LDA gives Cd3Zn2S2Te3 [R3m] (remark: doubtful: it includes the strain energy of another functional's geometry) a formation energy from the elements of -0.4 eV/atom.
HSE predicts that monoclinic Sn4PbSe5S [C2/m, No. 12] (remark: doubtful: it includes the strain energy of another functional's geometry) has a formation energy from the elements of -0.4 eV/atom.
GGA-PBEsol gives Mo2NiPd11Zn2 [I4/mmm] a formation energy from the elements of -0.2 eV/atom.
r²SCAN+D3(BJ) predicts that monoclinic NbSn2PtTe8 [P2/m, No. 10] has a formation energy from the elements of -0.2 eV/atom.
GGA-PBEsol predicts that orthorhombic Ta2Ti3WRu6 [Immm, No. 71] has a formation energy from the elements of -0.4 eV/atom.
SevenNet-l3i5 (machine-learned potential) gives D019 Ti3Sn [P63/mmc] a formation energy from the elements of -0.3 eV/atom.
HSE gives tetragonal MgNi2Al [P4/mmm, No. 123] (remark: doubtful: it includes the strain energy of another functional's geometry) a formation energy from the elements of -0.5 eV/atom.
optB88-vdW predicts that MgYAg6 [C2/m] (remark: doubtful: it includes the strain energy of another functional's geometry) has a formation energy from the elements of -0.2 eV/atom.
HSE gives monoclinic BaScCuSe3 [P2_1/m, No. 11] a formation energy from the elements of -1.7 eV/atom.
PET-OMat-S (machine-learned potential) predicts that tetragonal MgAu5Cu4 [P4/mmm, No. 123] has a formation energy from the elements of -0.2 eV/atom.
GGA-PBEsol gives Y10CdAg [I4/mmm] a formation energy from the elements of -0.1 eV/atom.
MACE-MPA-0 (machine-learned potential) gives monoclinic Sc8Te3Se9 [C2, No. 5] a formation energy from the elements of -1.6 eV/atom.
GGA-PBEsol gives hexagonal Al3AsSb2 [P6_3mc, No. 186] a formation energy from the elements of -0.2 eV/atom.
BEEF-vdW predicts that trigonal SrCaLaFe3O9 [P3m1, No. 156] has a formation energy from the elements of -2.2 eV/atom.
GGA-PBEsol gives Ti4CoAg [P4/mmm] a formation energy from the elements of -0.2 eV/atom.
GGA-PBEsol predicts that γ-CsPbI3 [Pnma] has a formation energy from the elements of -1.2 eV/atom. In the lab, it shows a formation enthalpy of -538.9 kJ/mol (solution calorimetry in DMSO).